With Boltzmann equation in r2SCAN, we obtain for half-Heusler HfNiSn [#216] (temperature: 300) an average lattice thermal conductivity at 300 K from the Boltzmann transport equation with r2SCAN of 19.07 W/mK, a lowest directional κ$_L$ at 300 K (r2SCAN, phonon BTE) of 19.07 W/mK, a lattice thermal conductivity anisotropy ratio κ$_{max}$/κ$_{min}$ at 300 K (BTE, r2SCAN) of 1.00, a mean relative phonon linewidth at 300 K (BTE, r2SCAN) of 0.53 % and a relative coherence contribution to the lattice thermal conductivity at 300 K (BTE, r2SCAN) of 0.41 %. As measured, it has a thermal conductivity of 12 W/(m K) (300 K).